Relaxed structures from a DFT study of Au on Al's site in AlF3 (R-3c)

They can include metastable forms and reference structures, such as a clean host or a free molecule. Learned potentials proposed many of the starting structures, and made any amorphous part.

A periodic cell (Al15AuF48, charge -2), relaxed in HSE06 with forces of up to 0.19 eV/Å left:
64
Lattice="-4.884 -8.4593 0 -9.768 0 0 -4.884 -2.8198 -8.323" pbc="T T T"
Al -7.337 -6.987 -8.315
Al -9.816 -2.85 -8.317
Au -14.388 -2.903 -7.653
F -8.978 -9.329 -7.388
F -11.194 -8.136 -7.289
F -13.619 -7.455 -7.304
F -6.889 -5.536 -7.323
F -11.318 -3.256 -7.342
F -14.342 -9.914 -7.245
F -16.112 -8.043 -7.24
F -8.759 -7.057 -7.186
F -11.557 -5.771 -7.215
F -8.986 -3.994 -7.204
F -6.877 -2.915 -7.204
F -13.645 -4.824 -7.09
Al -14.664 -8.455 -6.261
Al -9.736 -8.338 -6.245
Al -12.199 -4.374 -6.217
Al -7.411 -4.187 -6.235
F -10.766 -9.539 -5.283
F -12.627 -2.847 -5.26
F -15.699 -9.477 -5.212
F -13.239 -8.846 -5.249
F -14.993 -7.025 -5.234
F -8.318 -5.318 -5.156
F -5.878 -4.554 -5.238
F -10.733 -4.549 -5.174
F -8.364 -8.753 -5.115
F -10.208 -7.018 -5.143
F -7.826 -2.883 -5.023
F -13.059 -5.331 -4.926
Al -12.199 -9.845 -4.178
Al -12.217 -1.431 -4.173
Al -9.744 -5.617 -4.098
Al -4.89 -5.637 -4.148
F -11.7 -8.363 -3.317
F -6.386 -5.984 -3.244
F -11.183 -2.553 -3.246
F -3.872 -1.801 -3.152
F -6.946 -8.5 -3.105
F -13.682 -6.696 -3.067
F -8.759 -6.713 -3.084
F -11.184 -5.939 -3.081
F -9.322 -4.211 -3.082
F -4.526 -4.224 -3.109
F -6.295 -2.422 -3.123
F -8.733 -1.708 -3.105
Al -12.206 -7.058 -2.079
Al -9.778 -2.768 -2.054
Al -4.894 -2.816 -2.086
Al -7.286 -7.069 -2.034
F -12.949 -8.307 -1.251
F -5.889 -7.197 -1.128
F -7.793 -5.595 -1.071
F -5.89 -3.89 -1.065
F -3.449 -3.139 -1.083
F -10.397 -1.512 -1.14
F -5.314 -1.406 -1.081
F -8.373 -8.125 -1.01
F -10.715 -7.348 -1.049
F -12.605 -5.598 -1.036
F -10.775 -3.94 -1.044
F -8.3 -3.152 -1.035
Al -7.306 -4.239 -0.006

A periodic cell (Al15AuF48, charge -3, net moment 1 μB), relaxed in HSE06 with forces of up to 0.14 eV/Å left:
64
Lattice="-4.884 -8.4593 0 -9.768 0 0 -4.884 -2.8198 -8.323" pbc="T T T"
Al -17.043 -7.112 -8.274
Al -9.738 -2.877 -8.309
Al -12.087 -7.209 -8.234
F -10.198 -7.342 -7.833
Au -9.304 -10.352 -7.599
F -15.861 -8.2 -7.483
F -6.828 -5.64 -7.323
F -8.824 -4.002 -7.256
F -11.186 -3.223 -7.279
F -14.178 -9.963 -7.228
F -13.675 -7.327 -7.202
F -11.759 -5.726 -7.233
F -6.524 -3.087 -7.22
F -13.64 -4.151 -7.14
F -11.775 -8.55 -7.036
F -8.229 -7.524 -6.853
Al -9.878 -8.407 -6.393
Al -14.608 -8.486 -6.269
Al -7.286 -4.232 -6.27
Al -12.23 -4.321 -6.236
F -15.782 -9.486 -5.337
F -10.812 -9.518 -5.2
F -15.092 -7.089 -5.21
F -10.195 -7.041 -5.231
F -8.306 -5.317 -5.197
F -10.757 -4.608 -5.192
F -5.847 -4.604 -5.209
F -12.606 -2.906 -5.156
F -13.358 -8.886 -5.067
F -13.144 -5.41 -5.077
F -7.779 -2.891 -5.103
F -8.503 -8.939 -4.985
Al -14.651 -5.698 -4.154
Al -12.198 -1.452 -4.156
Al -7.29 -1.436 -4.166
Al -9.737 -5.659 -4.149
F -11.018 -2.497 -3.318
F -6.109 -2.404 -3.256
F -11.695 -8.418 -3.243
F -6.387 -5.978 -3.24
F -6.894 -8.487 -3.145
F -13.649 -6.758 -3.099
F -8.751 -6.759 -3.127
F -11.179 -6.01 -3.106
F -9.324 -4.276 -3.093
F -4.443 -4.307 -3.093
F -8.568 -1.846 -3.005
F -3.676 -1.921 -2.936
Al -12.181 -7.131 -2.072
Al -7.285 -7.082 -2.063
Al -4.887 -2.895 -2.06
Al -9.747 -2.799 -1.998
F -6.216 -3.824 -1.403
F -12.963 -8.321 -1.168
F -5.857 -7.197 -1.195
F -10.914 -3.942 -1.177
F -10.667 -7.407 -1.052
F -10.343 -1.496 -1.148
F -8.317 -8.183 -1.038
F -12.617 -5.718 -1.009
F -7.824 -5.679 -1.047
F -5.288 -1.46 -1.042
F -8.445 -3.288 -0.897
F -3.597 -3.331 -0.887

A periodic cell (Al15AuF48, charge -4), relaxed in HSE06 with forces of up to 0.20 eV/Å left:
64
Lattice="-4.884 -8.4593 0 -9.768 0 0 -4.884 -2.8198 -8.323" pbc="T T T"
Al -17.053 -7.107 -8.259
Al -9.755 -2.89 -8.306
Al -12.069 -7.233 -8.215
F -10.209 -7.296 -7.8
Au -9.035 -10.272 -7.556
F -15.886 -8.211 -7.477
F -6.778 -5.6 -7.357
F -8.845 -4.02 -7.264
F -11.189 -3.253 -7.274
F -14.202 -9.975 -7.226
F -13.707 -7.328 -7.212
F -11.786 -5.734 -7.222
F -6.572 -3.064 -7.249
F -11.81 -8.571 -7.068
F -13.678 -4.232 -7.138
F -8.204 -7.355 -6.797
Al -9.788 -8.457 -6.427
Al -14.623 -8.491 -6.275
Al -7.275 -4.217 -6.295
Al -12.27 -4.318 -6.238
F -15.783 -9.495 -5.329
F -10.822 -9.497 -5.188
F -15.109 -7.093 -5.214
F -10.185 -7.052 -5.241
F -8.303 -5.286 -5.194
F -10.773 -4.622 -5.198
F -5.846 -4.597 -5.212
F -13.374 -8.885 -5.072
F -13.152 -5.429 -5.057
F -12.604 -2.943 -5.094
F -7.778 -2.885 -5.108
F -8.479 -8.854 -4.861
Al -14.665 -5.704 -4.155
Al -9.745 -5.68 -4.172
Al -7.283 -1.427 -4.181
Al -12.203 -1.451 -4.147
F -11.702 -8.408 -3.259
F -6.409 -5.973 -3.266
F -11.014 -2.5 -3.314
F -6.111 -2.405 -3.25
F -6.861 -8.507 -3.106
F -13.674 -6.772 -3.096
F -8.749 -6.76 -3.13
F -11.178 -6.037 -3.12
F -9.343 -4.291 -3.099
F -4.45 -4.314 -3.093
F -8.564 -1.862 -3.025
F -3.673 -1.935 -2.913
Al -12.206 -7.141 -2.059
Al -7.292 -7.085 -2.06
Al -4.893 -2.906 -2.056
Al -9.739 -2.804 -1.998
F -6.21 -3.851 -1.41
F -12.94 -8.403 -1.22
F -5.874 -7.176 -1.214
F -10.898 -3.93 -1.155
F -10.33 -1.493 -1.168
F -12.579 -5.657 -1.095
F -7.852 -5.672 -1.062
F -8.348 -8.189 -1.047
F -10.682 -7.412 -1.043
F -5.309 -1.469 -1.045
F -8.429 -3.291 -0.911
F -3.6 -3.32 -0.881

A periodic cell (Al15AuF48, charge -4), relaxed in HSE06 with forces of up to 0.27 eV/Å left:
64
Lattice="-4.884 -8.4593 0 -9.768 0 0 -4.884 -2.8198 -8.323" pbc="T T T"
Al -17.006 -7.108 -8.3
Al -12.125 -7.032 -8.317
Al -14.531 -11.192 -8.197
F -14.373 -9.261 -8.12
Au -6.109 -2.677 -7.584
F -11.238 -3.224 -7.436
F -11.094 -8.118 -7.297
F -8.724 -7.273 -7.282
F -11.591 -5.701 -7.258
F -6.836 -5.719 -7.295
F -8.831 -4.17 -7.336
F -8.95 -9.688 -7.189
F -13.482 -7.333 -7.225
F -13.586 -4.217 -7.205
F -16.126 -8.111 -7.116
F -14.307 -10.569 -6.451
Al -14.528 -8.676 -6.4
Al -9.645 -8.481 -6.254
Al -12.186 -4.24 -6.311
Al -7.276 -4.203 -6.317
F -13.075 -8.894 -5.328
F -14.813 -7.125 -5.26
F -12.526 -2.757 -5.282
F -10.141 -7.052 -5.213
F -8.297 -5.338 -5.209
F -5.808 -4.698 -5.248
F -10.718 -4.563 -5.217
F -10.642 -9.518 -5.131
F -15.636 -9.351 -5.078
F -13.045 -5.283 -5.063
F -8.282 -8.693 -5.046
F -7.654 -3.016 -4.913
Al -14.576 -5.706 -4.229
Al -9.725 -5.648 -4.168
Al -7.257 -1.464 -4.195
Al -12.136 -1.41 -4.152
F -11.788 -8.43 -3.309
F -6.331 -6.051 -3.336
F -11.146 -2.609 -3.252
F -8.706 -1.765 -3.151
F -3.788 -1.837 -3.151
F -13.589 -6.659 -3.102
F -8.701 -6.701 -3.119
F -11.139 -6.025 -3.117
F -9.305 -4.254 -3.106
F -4.507 -4.251 -3.135
F -6.883 -8.525 -3.026
F -6.232 -2.409 -3.039
Al -7.22 -7.029 -2.074
Al -9.73 -2.815 -2.066
Al -4.795 -2.835 -2.06
Al -12.214 -7.187 -2.049
F -13.134 -8.269 -1.191
F -10.73 -7.659 -1.226
F -5.755 -7.047 -1.233
F -7.656 -5.517 -1.152
F -10.356 -1.558 -1.197
F -8.3 -8.095 -1.082
F -3.329 -3.285 -1.128
F -12.489 -5.726 -0.985
F -10.678 -4.028 -1.028
F -5.8 -3.889 -1.03
F -8.251 -3.15 -1.05
F -5.117 -1.459 -1.042

A periodic cell (Al15AuF48, charge +2), relaxed in DD-RSH-CAM with forces of up to 0.36 eV/Å left:
64
Lattice="-4.884 -8.4593 0 -9.768 0 0 -4.884 -2.8198 -8.323" pbc="T T T"
Au -4.882 -2.821 -8.318
F -11.052 -8.069 -7.365
F -7.023 -5.539 -7.364
F -11.226 -3.314 -7.366
F -14.453 -9.885 -7.282
F -9.18 -9.904 -7.251
F -15.984 -7.917 -7.281
F -13.515 -7.577 -7.283
F -13.751 -4.016 -7.252
F -8.66 -7.485 -7.206
F -11.915 -5.675 -7.206
F -8.722 -3.76 -7.205
F -6.37 -2.999 -7.249
Al -14.65 -8.459 -6.242
Al -9.79 -8.343 -6.16
Al -12.095 -4.267 -6.16
Al -7.413 -4.309 -6.159
F -10.863 -9.438 -5.29
F -5.929 -4.692 -5.289
F -12.506 -2.791 -5.29
F -15.779 -9.348 -5.202
F -13.314 -8.994 -5.204
F -14.854 -7.036 -5.203
F -10.219 -6.991 -5.189
F -8.367 -5.357 -5.187
F -10.71 -4.57 -5.188
F -8.463 -8.867 -5.127
F -13.212 -5.152 -5.125
F -7.622 -2.898 -5.126
Al -14.65 -5.639 -4.163
Al -9.766 -5.639 -4.163
Al -12.208 -1.41 -4.163
Al -7.323 -1.41 -4.163
F -11.911 -8.381 -3.2
F -6.32 -6.128 -3.2
F -11.068 -2.411 -3.198
F -8.822 -6.709 -3.138
F -11.165 -5.922 -3.139
F -9.312 -4.287 -3.136
F -4.678 -4.243 -3.122
F -6.217 -2.285 -3.121
F -3.753 -1.931 -3.123
F -7.025 -8.489 -3.036
F -13.603 -6.588 -3.036
F -8.668 -1.841 -3.036
Al -12.119 -6.97 -2.167
Al -7.438 -7.013 -2.166
Al -9.741 -2.934 -2.165
Al -4.882 -2.82 -2.083
F -13.166 -8.278 -1.076
F -10.811 -7.519 -1.121
F -5.781 -7.269 -1.072
F -7.617 -5.605 -1.12
F -10.87 -3.793 -1.119
F -10.347 -1.371 -1.072
F -8.306 -7.965 -0.959
F -12.508 -5.74 -0.962
F -6.016 -3.704 -1.042
F -3.547 -3.361 -1.045
F -8.479 -3.212 -0.962
F -5.079 -1.394 -1.044
Al -12.207 -4.229 -0.002
Al -7.323 -4.23 -0.001
Al -4.882 0 -0.002

A periodic cell (Al15AuF48, charge +1, net moment 1 μB), relaxed in DD-RSH-CAM with forces of up to 0.30 eV/Å left:
64
Lattice="-4.884 -8.4593 0 -9.768 0 0 -4.884 -2.8198 -8.323" pbc="T T T"
F -6.989 -5.551 -7.375
F -11.201 -3.307 -7.36
F -14.425 -9.89 -7.281
F -11.064 -8.034 -7.349
F -15.996 -7.948 -7.278
F -13.53 -7.565 -7.287
F -8.654 -7.395 -7.196
F -11.913 -5.671 -7.224
F -13.685 -3.992 -7.24
F -8.724 -3.78 -7.229
F -6.372 -3.062 -7.23
F -9.178 -9.749 -7.138
Al -14.649 -8.464 -6.247
Al -9.751 -8.379 -6.185
Al -12.14 -4.251 -6.192
Al -7.375 -4.285 -6.2
F -5.926 -4.692 -5.273
F -12.53 -2.778 -5.3
F -15.765 -9.364 -5.211
F -10.857 -9.419 -5.25
F -13.306 -8.976 -5.211
F -14.869 -7.038 -5.214
F -10.18 -7.005 -5.195
F -8.372 -5.306 -5.207
F -10.758 -4.602 -5.197
F -8.431 -8.804 -5.061
F -13.218 -5.165 -5.128
F -7.621 -2.888 -5.145
Al -14.648 -5.644 -4.167
Al -9.764 -5.644 -4.167
Al -12.206 -1.414 -4.167
Al -7.322 -1.414 -4.167
F -11.097 -2.484 -3.274
F -11.907 -8.4 -3.189
F -6.31 -6.122 -3.206
F -8.771 -6.686 -3.137
F -13.602 -6.596 -3.062
F -11.156 -5.982 -3.126
F -9.348 -4.283 -3.139
F -4.659 -4.249 -3.121
F -6.222 -2.311 -3.123
F -8.671 -1.868 -3.084
F -3.763 -1.923 -3.123
F -6.998 -8.509 -3.035
Al -9.778 -2.909 -2.15
Al -12.153 -7.003 -2.134
Al -7.388 -7.037 -2.142
Al -4.879 -2.823 -2.088
F -10.35 -1.539 -1.197
F -13.156 -8.226 -1.103
F -10.804 -7.508 -1.105
F -5.841 -7.292 -1.096
F -7.615 -5.616 -1.11
F -10.874 -3.893 -1.139
F -3.533 -3.34 -1.056
F -5.103 -1.398 -1.053
F -8.326 -7.98 -0.974
F -12.539 -5.737 -0.959
F -5.998 -3.722 -1.048
F -8.465 -3.253 -0.985
Al -12.206 -4.234 -0.006
Al -7.322 -4.234 -0.006
Au -9.769 -0.003 -0.005
Al -4.88 -0.004 -0.006

A periodic cell (Al15AuF48, net moment 2 μB), relaxed in DD-RSH-CAM:
64
Lattice="-4.884 -8.4593 0 -9.768 0 0 -4.884 -2.8198 -8.323" pbc="T T T"
F -11.081 -8.059 -7.354
F -7.015 -5.569 -7.354
F -11.204 -3.293 -7.356
F -14.415 -9.882 -7.272
F -16 -7.953 -7.272
F -13.538 -7.545 -7.275
F -8.668 -7.403 -7.209
F -11.842 -5.712 -7.206
F -8.79 -3.807 -7.207
F -9.194 -9.754 -7.14
F -13.615 -4.079 -7.14
F -6.49 -3.088 -7.141
Al -14.65 -8.459 -6.244
Al -9.757 -8.402 -6.198
Al -12.162 -4.267 -6.198
Al -7.379 -4.251 -6.198
F -10.863 -9.446 -5.264
F -5.92 -4.687 -5.266
F -12.512 -2.784 -5.267
F -15.763 -9.363 -5.21
F -13.308 -8.973 -5.213
F -14.874 -7.04 -5.213
F -10.165 -7.017 -5.199
F -8.372 -5.297 -5.197
F -10.759 -4.604 -5.198
F -8.436 -8.815 -5.066
F -13.179 -5.202 -5.063
F -7.68 -2.901 -5.065
Al -14.65 -5.64 -4.162
Al -9.766 -5.639 -4.163
Al -12.208 -1.41 -4.163
Al -7.324 -1.41 -4.162
F -11.851 -8.378 -3.26
F -6.353 -6.077 -3.262
F -11.096 -2.466 -3.26
F -7.02 -8.495 -3.059
F -8.773 -6.675 -3.127
F -13.611 -6.591 -3.06
F -11.16 -5.983 -3.128
F -9.367 -4.262 -3.127
F -4.658 -4.238 -3.113
F -6.223 -2.307 -3.113
F -3.768 -1.916 -3.116
F -8.668 -1.834 -3.062
Al -12.153 -7.029 -2.127
Al -7.369 -7.012 -2.127
Al -9.775 -2.877 -2.127
Al -4.882 -2.82 -2.082
F -13.041 -8.192 -1.184
F -5.917 -7.199 -1.185
F -10.338 -1.526 -1.185
F -10.742 -7.472 -1.119
F -7.69 -5.568 -1.12
F -10.863 -3.877 -1.116
F -5.994 -3.734 -1.051
F -3.532 -3.326 -1.054
F -5.116 -1.397 -1.054
F -8.328 -7.986 -0.969
F -12.516 -5.71 -0.971
F -8.451 -3.22 -0.971
Al -12.208 -4.23 -0.001
Al -7.324 -4.23 -0.001
Au -9.765 -0.001 -0.003
Al -4.882 0 -0.001

A periodic cell (Al15AuF48, charge -1, net moment 1 μB), relaxed in DD-RSH-CAM with forces of up to 0.29 eV/Å left:
64
Lattice="-4.884 -8.4593 0 -9.768 0 0 -4.884 -2.8198 -8.323" pbc="T T T"
F -11.061 -8.054 -7.362
F -6.978 -5.565 -7.371
F -11.198 -3.298 -7.362
F -14.409 -9.89 -7.268
F -16.007 -7.959 -7.266
F -13.533 -7.554 -7.271
F -8.669 -7.28 -7.186
F -11.819 -5.726 -7.206
F -8.808 -3.831 -7.215
F -13.608 -4.153 -7.119
F -6.546 -3.055 -7.106
F -8.975 -9.605 -7.04
Al -14.653 -8.464 -6.25
Al -9.712 -8.389 -6.192
Al -12.181 -4.263 -6.209
Al -7.367 -4.244 -6.217
F -10.86 -9.441 -5.271
F -5.914 -4.688 -5.265
F -12.541 -2.77 -5.29
F -15.774 -9.353 -5.226
F -13.317 -8.981 -5.216
F -14.867 -7.041 -5.226
F -10.182 -7.011 -5.198
F -8.372 -5.298 -5.214
F -10.767 -4.607 -5.204
F -13.16 -5.211 -5.032
F -7.696 -2.916 -5.039
F -8.44 -8.732 -4.941
Al -14.648 -5.643 -4.167
Al -9.765 -5.645 -4.168
Al -12.207 -1.413 -4.168
Al -7.322 -1.413 -4.167
F -11.089 -2.553 -3.39
F -11.831 -8.37 -3.296
F -6.368 -6.076 -3.303
F -8.762 -6.681 -3.13
F -13.615 -6.599 -3.07
F -11.158 -5.99 -3.12
F -9.346 -4.279 -3.139
F -4.662 -4.246 -3.108
F -6.211 -2.306 -3.119
F -3.754 -1.934 -3.108
F -8.669 -1.846 -3.064
F -6.987 -8.518 -3.042
Al -12.163 -7.044 -2.116
Al -7.348 -7.023 -2.126
Al -9.814 -2.902 -2.144
Al -4.876 -2.824 -2.084
F -10.553 -1.687 -1.295
F -12.983 -8.233 -1.227
F -5.921 -7.133 -1.216
F -10.719 -7.456 -1.119
F -7.71 -5.561 -1.128
F -10.861 -4.007 -1.149
F -5.996 -3.733 -1.063
F -3.521 -3.327 -1.069
F -5.118 -1.397 -1.066
F -8.33 -7.99 -0.972
F -12.551 -5.722 -0.964
F -8.468 -3.234 -0.972
Au -14.638 -8.454 -0.002
Al -12.207 -4.235 -0.006
Al -7.322 -4.234 -0.005
Al -4.881 -0.004 -0.006

A periodic cell (Al15AuF48, charge -3, net moment 1 μB), relaxed in DD-RSH-CAM:
64
Lattice="-4.884 -8.4593 0 -9.768 0 0 -4.884 -2.8198 -8.323" pbc="T T T"
Al -17.06 -7.117 -8.286
Al -9.735 -2.866 -8.309
Al -12.082 -7.192 -8.222
F -10.254 -7.261 -7.784
Au -9.367 -10.351 -7.635
F -15.844 -8.075 -7.442
F -6.975 -5.655 -7.318
F -11.143 -3.312 -7.3
F -14.293 -9.938 -7.248
F -13.637 -7.415 -7.211
F -11.866 -5.744 -7.195
F -8.79 -3.896 -7.226
F -6.474 -3.183 -7.192
F -13.591 -4.071 -7.111
F -11.738 -8.534 -7.029
F -8.27 -7.614 -6.928
Al -9.925 -8.387 -6.402
Al -14.615 -8.484 -6.26
Al -7.302 -4.25 -6.252
Al -12.215 -4.315 -6.223
F -15.816 -9.394 -5.326
F -10.844 -9.445 -5.176
F -14.96 -7.098 -5.186
F -10.118 -7.051 -5.22
F -8.357 -5.264 -5.191
F -10.789 -4.688 -5.194
F -5.9 -4.714 -5.221
F -12.48 -2.893 -5.172
F -13.382 -9.002 -5.104
F -13.183 -5.305 -5.053
F -7.666 -2.911 -5.084
F -8.517 -9.01 -5.001
Al -12.197 -1.448 -4.165
Al -7.284 -1.444 -4.161
Al -14.647 -5.694 -4.15
Al -9.743 -5.669 -4.149
F -11.81 -8.418 -3.253
F -10.971 -2.402 -3.32
F -6.344 -6.059 -3.248
F -6.062 -2.305 -3.228
F -7.016 -8.494 -3.143
F -13.599 -6.655 -3.088
F -8.716 -6.671 -3.109
F -11.136 -6.084 -3.114
F -9.424 -4.279 -3.106
F -4.576 -4.296 -3.097
F -3.628 -2.022 -2.965
F -8.515 -1.944 -3.009
Al -12.176 -7.127 -2.083
Al -7.285 -7.083 -2.078
Al -4.88 -2.88 -2.063
Al -9.741 -2.822 -2.014
F -5.881 -7.323 -1.251
F -6.226 -3.687 -1.344
F -13.002 -8.248 -1.186
F -10.968 -3.867 -1.177
F -10.233 -1.518 -1.151
F -10.703 -7.486 -1.069
F -7.661 -5.662 -1.054
F -8.348 -8.075 -1.013
F -12.51 -5.727 -1.01
F -5.144 -1.446 -1.043
F -8.495 -3.394 -0.911
F -3.637 -3.425 -0.919

A periodic cell (Al15AuF48, charge -4), relaxed in DD-RSH-CAM with forces of up to 0.24 eV/Å left:
64
Lattice="-4.884 -8.4593 0 -9.768 0 0 -4.884 -2.8198 -8.323" pbc="T T T"
Al -17.071 -7.106 -8.27
Al -9.753 -2.878 -8.306
Al -12.07 -7.223 -8.203
F -10.274 -7.237 -7.761
Au -9.116 -10.281 -7.587
F -15.88 -8.101 -7.439
F -6.897 -5.601 -7.367
F -11.155 -3.335 -7.297
F -14.312 -9.952 -7.242
F -13.688 -7.408 -7.222
F -11.887 -5.761 -7.184
F -8.811 -3.915 -7.234
F -6.524 -3.141 -7.218
F -11.795 -8.547 -7.064
F -13.623 -4.154 -7.115
F -8.241 -7.389 -6.85
Al -9.831 -8.432 -6.44
Al -14.636 -8.49 -6.265
Al -7.288 -4.235 -6.28
Al -12.246 -4.319 -6.225
F -15.821 -9.405 -5.315
F -10.869 -9.412 -5.174
F -14.981 -7.1 -5.189
F -10.119 -7.06 -5.228
F -8.348 -5.247 -5.198
F -10.799 -4.698 -5.199
F -5.895 -4.703 -5.227
F -13.405 -9.001 -5.105
F -12.483 -2.92 -5.128
F -7.667 -2.907 -5.088
F -13.188 -5.323 -5.035
F -8.5 -8.92 -4.851
Al -14.66 -5.697 -4.151
Al -9.742 -5.694 -4.175
Al -7.279 -1.435 -4.175
Al -12.198 -1.451 -4.147
F -11.819 -8.408 -3.269
F -6.362 -6.053 -3.267
F -10.962 -2.423 -3.327
F -6.057 -2.304 -3.227
F -6.965 -8.523 -3.093
F -13.619 -6.668 -3.09
F -8.709 -6.689 -3.122
F -11.132 -6.106 -3.126
F -9.428 -4.302 -3.113
F -4.578 -4.301 -3.097
F -8.509 -1.96 -3.027
F -3.616 -2.041 -2.933
Al -12.196 -7.133 -2.075
Al -7.285 -7.091 -2.072
Al -4.886 -2.89 -2.058
Al -9.733 -2.834 -2.018
F -6.224 -3.713 -1.352
F -5.883 -7.298 -1.265
F -12.985 -8.319 -1.233
F -10.955 -3.863 -1.164
F -10.233 -1.52 -1.183
F -10.715 -7.489 -1.061
F -12.476 -5.679 -1.08
F -7.698 -5.659 -1.076
F -8.372 -8.082 -1.016
F -5.168 -1.453 -1.045
F -8.486 -3.394 -0.922
F -3.644 -3.417 -0.91

A periodic cell (Al15AuF48, charge -4), relaxed in DD-RSH-CAM with forces of up to 0.25 eV/Å left:
64
Lattice="-4.884 -8.4593 0 -9.768 0 0 -4.884 -2.8198 -8.323" pbc="T T T"
Al -17.005 -7.104 -8.3
Al -12.131 -7.058 -8.311
Al -14.545 -11.173 -8.203
F -14.463 -9.296 -8.121
Au -6.06 -2.732 -7.569
F -11.184 -3.33 -7.465
F -11.03 -8.062 -7.317
F -8.664 -7.351 -7.26
F -6.963 -5.688 -7.337
F -8.824 -4.061 -7.309
F -9.012 -9.693 -7.158
F -13.434 -7.467 -7.227
F -11.699 -5.738 -7.22
F -13.535 -4.139 -7.193
F -16.04 -7.986 -7.112
F -14.422 -10.542 -6.426
Al -14.534 -8.694 -6.393
Al -12.167 -4.244 -6.301
Al -7.277 -4.187 -6.315
Al -9.647 -8.473 -6.241
F -13.134 -8.976 -5.301
F -5.883 -4.812 -5.252
F -12.387 -2.741 -5.315
F -10.71 -9.431 -5.152
F -14.686 -7.117 -5.24
F -10.052 -7.044 -5.213
F -8.339 -5.254 -5.21
F -10.753 -4.638 -5.213
F -15.688 -9.242 -5.082
F -8.336 -8.78 -5.033
F -13.107 -5.162 -5.042
F -7.601 -2.991 -4.912
Al -14.584 -5.708 -4.222
Al -9.712 -5.644 -4.171
Al -7.257 -1.451 -4.187
Al -12.127 -1.415 -4.162
F -11.871 -8.407 -3.323
F -6.293 -6.157 -3.341
F -11.07 -2.527 -3.278
F -3.72 -1.984 -3.183
F -8.659 -6.635 -3.128
F -13.525 -6.534 -3.08
F -11.081 -6.082 -3.122
F -9.371 -4.256 -3.11
F -4.667 -4.259 -3.132
F -6.175 -2.3 -3.051
F -8.632 -1.846 -3.117
F -7.005 -8.551 -3.019
Al -12.181 -7.163 -2.066
Al -7.234 -7.046 -2.083
Al -9.721 -2.821 -2.074
Al -4.802 -2.841 -2.073
F -10.743 -7.735 -1.25
F -5.8 -7.143 -1.255
F -13.139 -8.175 -1.211
F -10.265 -1.54 -1.227
F -8.318 -8.016 -1.054
F -7.59 -5.543 -1.137
F -10.743 -3.94 -1.055
F -3.409 -3.416 -1.137
F -4.978 -1.46 -1.072
F -5.881 -3.779 -1.028
F -8.32 -3.249 -1.018
F -12.358 -5.747 -0.949

A periodic cell (Al15AuF48, charge -2), relaxed in HSE06:
64
Lattice="-4.884 -8.4593 0 -9.768 0 0 -4.884 -2.8198 -8.323" pbc="T T T"
Al -12.172 -7.066 -8.322
Al -7.328 -6.997 -8.317
Al -9.809 -2.844 -8.316
Au -4.848 -2.868 -7.852
F -14.344 -9.903 -7.254
F -11.109 -8.163 -7.334
F -13.572 -7.463 -7.271
F -6.914 -5.515 -7.34
F -11.306 -3.239 -7.347
F -8.784 -9.434 -7.173
F -16.072 -8.01 -7.246
F -8.744 -7.106 -7.204
F -11.554 -5.792 -7.201
F -9.001 -4.002 -7.198
F -13.594 -4.688 -7.1
F -6.97 -2.834 -7.127
Al -14.653 -8.456 -6.257
Al -9.693 -8.37 -6.224
Al -12.18 -4.355 -6.212
Al -7.434 -4.188 -6.218
F -10.771 -9.543 -5.275
F -5.88 -4.559 -5.268
F -12.648 -2.815 -5.289
F -15.714 -9.455 -5.224
F -13.246 -8.885 -5.242
F -14.968 -7.028 -5.232
F -10.228 -7.02 -5.166
F -8.331 -5.346 -5.168
F -10.725 -4.544 -5.17
F -8.374 -8.673 -4.988
F -7.839 -2.924 -4.957
F -13.064 -5.322 -4.931
Al -12.199 -9.858 -4.167
Al -4.89 -5.633 -4.159
Al -12.212 -1.424 -4.171
Al -9.759 -5.638 -4.11
F -11.721 -8.363 -3.314
F -6.416 -5.976 -3.295
F -11.164 -2.59 -3.311
F -6.909 -8.511 -3.073
F -13.687 -6.689 -3.059
F -8.779 -6.732 -3.088
F -11.197 -5.941 -3.087
F -9.309 -4.24 -3.087
F -4.547 -4.226 -3.113
F -6.281 -2.405 -3.111
F -3.843 -1.818 -3.13
F -8.726 -1.714 -3.077
Al -12.207 -7.063 -2.074
Al -7.303 -7.048 -2.065
Al -9.786 -2.805 -2.077
Al -4.884 -2.816 -2.083
F -12.929 -8.312 -1.22
F -5.875 -7.08 -1.187
F -10.503 -1.55 -1.225
F -10.692 -7.351 -1.073
F -7.813 -5.579 -1.081
F -10.782 -3.975 -1.065
F -5.901 -3.875 -1.073
F -3.45 -3.167 -1.083
F -5.287 -1.403 -1.078
F -8.348 -8.111 -0.999
F -12.612 -5.629 -1.005
F -8.334 -3.16 -1.008
